First-principles data

tetragonal CaMo₂Al₄ in I4/mmm by DFT (r2SCAN) -> density 4.64 g/cm³, states at Fermi level 0.54 per eV per atom
tetragonal Ca₂MgRh₅Si₂ in P4/mbm by a learned potential, Reuss's bound at 300 K, on a structure that the potential relaxed and DFT didn't -> Reuss bulk modulus at 300 K by a learned potential 112.9 GPa
monoclinic Sm₂VO₄(PO₄) in C2/m by DFT (r2SCAN) -> formation energy -3.27 eV/atom
cubic Pd₁₆S₇ in I-43m by DFT (r2SCAN) -> formation energy -0.16 eV/atom; vs measured: formation enthalpy -579 kJ/mol, or -0.261 eV per atom (give or take 0.016, at 298 K, by high-temperature mixing calorimetry)
rhombohedral RbBrF₂ in R-3m by r2SCAN+rVV10 -> formation energy -1.89 eV/atom
AuZn5 in P-62m by DFT (r2SCAN) -> volume 14.5 Å³/atom
Nb4C3S in P3m1 by DFT (r2SCAN) -> bulk modulus 253 GPa, shear modulus 152 GPa, Young's modulus 381 GPa
WTe2O7 in Pmn21 by r2SCAN+D4 -> lowest optical vibration at Γ 41 cm⁻¹, highest vibration at Γ, with the longitudinal shift 946 cm⁻¹, least principal static permittivity 15.22
NbP in P-6m2 by DFT (r2SCAN) -> density 6.42 g/cm³, energy above competing phases 11 meV/atom, cohesive energy 6.01 eV/atom, states at Fermi level 0.19 per eV per atom; vs measured: NbP (tetragonal, I41md): density 6.5 g/cm³ (298 K)
tetragonal double perovskite Sr₂GaSbO₆ by an optimally tuned hybrid (PBE-based) -> tuned share of exact exchange at short range 26.7 %, spread of the Wannier function that it's tuned on 1.06 Å²
Sr2GeO4 in P21/c, start: r²SCAN by GW (G₀W₀@r2SCAN) -> computed band gap 6.49 eV
rhombohedral AgLuS₂ in R-3m by r2SCAN+rVV10 -> change of the mean refractive index with pressure 14.32 10⁻³ per GPa, largest stress-optic coefficient 109.2 per TPa, largest acousto-optic figure of merit for longitudinal sound 56.42 10⁻¹⁵ s³/kg
rock-salt LiCl in Fm-3m, gap: G0W0, wavelength: 157, thickness: 500 by an independent-particle absorption spectrum (r2SCAN, shifted to G0W0's gap) -> computed height of the onset of absorption above the band gap 0.00 eV, spread of the onset of absorption between polarisations 0.00 eV, absorption coefficient at 157 nm 0.00 per μm, limiting solar efficiency of a film 500 nm thick 0.0 %, Abbe number 71.2
monoclinic Cs₃InF₆ in P2₁/c by DFT (r2SCAN) (remark: without LO-TO splitting) -> highest zone-center phonon frequency 481 cm-1
orthorhombic CaPdAl in Cmcm by DFT (r2SCAN) -> phonon-limited resistivity at 300 K along the best direction 8.07 μΩ cm, ratio of the highest to the lowest resistivity by direction 5.49, phonon-limited resistivity at 77 K by Ziman's formula in r2SCAN 2.44 μΩ cm, rise of the phonon-limited resistivity with temperature at 300 K in r2SCAN 0.36 % per K, Drude lifetime of the electrons at 300 K in r2SCAN 12.3 fs, plasma energy in r2SCAN 5.12 eV
tetragonal LiCrS₂ in I4₁/amd by r2SCAN+rVV10 -> density 3.32 g/cm³, energy above competing phases 126 meV/atom, cohesive energy 4.06 eV/atom; vs measured: LiCrS2 (ordered NiAs type, P-3m1): density 3.26 g/cm³ (X-ray density, X-ray diffraction)